Computed values

Crystal & Symmetry & Case & measured & Functional & Remark & Result \\
\hline
Zr2SiGeO8 & I-4m2 & - & - & rVV10 & - & volume 11.7 Å³/atom \\
Ca2RuIrGaSi & #25 & [010], [100] shear strain component = +2.25% & - & r²SCAN & - & mean distance to the nearest neighbour 2.621 Å; shortest distance from Ca to its first shell of neighbours 2.986 Å; longest distance from Ca to its first shell of neighbours 3.538 Å \\
TaPt2 & #71 & pressure: 6 GPa & TaPt2 (Cmcm) at ambient pressure: volume 15.90 Å³/atom (diffraction) & HSEsol & - & volume 15.1 Å³/atom \\
Zn2Ge & #225 & - & - & r²SCAN & - & lowest optical phonon at the zone centre (negative if imaginary) 128.8 cm⁻¹ \\
SrTiF5 & #15 & pressure: 3 GPa & - & PET-OMat-S (machine-learned potential) & without LO-TO splitting & highest zone-center phonon 585 cm-1 \\
NaAg4Br5 & #139 & - & - & r²SCAN & - & lowest optical phonon at the zone centre (negative if imaginary) 21.41 cm⁻¹ \\
Hf2PtSe3STe2 & #8 & +1% biaxial strain parallel to (001) & - & SevenNet-l3i5+D3(BJ) (machine-learned potential) & without LO-TO splitting & highest zone-center phonon 295 cm-1 \\
Sc2HfRu3Si3 & #38 & - & - & AM05 & - & volume 15.1 Å³/atom \\